At the r2SCAN+rVV10 level, chromium tribromide [R-3, #148] ((0001) biaxial strain, ε = -1.5%) shows an electron effective mass m* of 1.77 m_0.

At the r2SCAN level, rock-salt PbSe [Fm-3m] shows a Poisson's ratio (Hill) of 0.259, a longitudinal wave speed cL in a polycrystal of 3.358 km/s, a polycrystalline transverse sound velocity of 1.914 km/s and a Debye temperature from elastic constants of 205.0 K. Measurements on it find a Poisson's ratio of 0.29 (300 K, from measured sound speeds, ultrasonic pulse-echo), a longitudinal speed of sound of 3220 m/s, or 3.22 km/s (NaCl type), a transverse speed of sound of 1750 m/s (300 K, ultrasonic pulse-echo) and a Debye temperature of 138 K (200 K, calorimetric).

At the PBE+D3(BJ) level, Pt4S3Se5 [P3m1, #156] shows an enthalpy of formation of -0.4 eV/atom.

At the PET-OMAD-S (machine-learned potential) level, KLiTe (potassium lithium telluride) [P4/nmm, #129] ((001) biaxial strain, ε = +1.5%) shows an E(ε) − E(0) of 1.395 meV/atom and a mean in-plane stress (negative in compression) of 0.500 GPa.

According to SevenNet-l3i5 (machine-learned potential), Mg2CaHgO4 (magnesium calcium mercury oxide) [R3m, #160] has an enthalpy of formation of -2.0 eV/atom.

At the PBE level, Al2TaNbO8 (aluminum tantalum niobium oxide) [Cm, #8] ((001) biaxial strain, ε = -3%) (remark: doubtful) shows an electron effective mass m* of 3.40 m_0.

At the BLYP+D3 level, Ga3AlN4 (gallium aluminum nitride) [P3m1, #156] (+1% biaxial strain in (10-10), no Poisson relaxation) shows a computed band gap Eg of 2.3 eV. Experiment gives Ga3AlN4 (alloy, P63mc) a band gap of 3.95 eV (film, 106 nm, 300 K, spectroscopic ellipsometry).

At the LDA level, Sn2ZnO3 (tin zinc oxide) [P4mm, #99] (remark: doubtful) shows an electron effective mass m* of 0.82 m_0.